Simulation summary

DD-RSH-CAM gives Sr2ZnO2Cl2 (C2/m) a calculated band gap of 6.94 eV. In the lab, Sr2ZnO2Cl2 (I4/mmm) shows a band gap of 3.66 eV (powder, 295 K, diffuse reflectance).
GAM gives triclinic C18H4Cl4N4S4 (P-1) a calculated band gap of 1.24 eV.
LDA gives tetragonal UMn4Al8 (I4/mmm) a calculated band gap of 0.00 eV.
BEEF-vdW gives hexagonal Zr4GaSiC2 (P-6m2) (+2.4% biaxial strain in the (10-10) plane) a calculated band gap of 0.00 eV.
r2SCAN gives monoclinic C14H18Ag2Cl4N2 (C2/m) a calculated band gap of 0.87 eV.
evGW0@r2SCAN gives CsCl-type CsBr (Pm-3m) a calculated band gap of 7.30 eV. In experiments on it, the band gap is 7.3 eV (CsCl type, mostly low-temperature values).
r2SCAN gives monoclinic Bi3SbSe2Te4 (Pm) (+2% biaxial strain in the (010) plane) a calculated band gap of 0.52 eV.
HSE06 predicts that tetragonal Pb4Sb2S (I4/mmm) has a calculated band gap of 0.00 eV.
r2SCAN gives NbW6Mo (P4/mmm) a calculated band gap of 0.00 eV.
GW (G0W0 from HSE06) gives gittinsite (CaZrSi2O7) a calculated band gap of 7.90 eV.
PBEsol predicts that tetragonal Re3Fe7Ni2Pd2 (P4mm) (on the lattice of Mn3Fe7Ni2Pd2) has a calculated band gap of 0.00 eV.
HSE06+D3(BJ) predicts that C6H2F4O2 (P21/c) (+2% biaxial strain in the (010) plane) has a calculated band gap of 4.33 eV.
r2SCANh predicts that tetragonal MnLi2SiTe4 (I-42m) has a calculated band gap of 1.59 eV.
HSE06 predicts that orthorhombic TiVCr2N4 (Pmm2) (at 4.5 GPa) (remark: doubtful) has a calculated band gap of 0.00 eV.
SG4 predicts that orthorhombic Ta2Cd (Fmmm) has a calculated band gap of 0.00 eV.
rev-vdW-DF2 predicts that monoclinic ordered SnSe1.25S0.75 (Pm) has a calculated band gap of 0.58 eV.
HSE06 gives tetragonal ScAgCr2O8 (I-4m2) a calculated band gap of 2.02 eV.
HSE06+D3 predicts that C6H6S6 (P21/c) has a calculated band gap of 3.55 eV.
RS-DDH predicts that 4H-GeC (-1.5% uniaxial strain along [0001]) has a calculated band gap of 2.97 eV.
PBEsol predicts that chalcopyrite CuAlS2 (I-42d) has a calculated band gap of 1.76 eV. When CuAlS2 (I-42d) is measured, the band gap is 3.5 eV (optical absorption and thermoreflectance).
HSE06 predicts that tetragonal Sm2CrMoO8 (I-4m2) (remark: doubtful: the run may have ended in a false, metastable or unconverged electronic or spin state) has a calculated band gap of 0.00 eV.
optB88-vdW gives In2Sb2S3Te3 (P2/m) (on the lattice of Bi2Sb2S3Te3) a calculated band gap of 0.00 eV.
HSE06 predicts that monoclinic Cu2HgSnS3Se (Cm) has a calculated band gap of 0.66 eV.
HSE12s gives hexagonal LaFCl2 (P63/mmc) (+0.8% biaxial strain in the (0001) plane) a calculated band gap of 6.11 eV.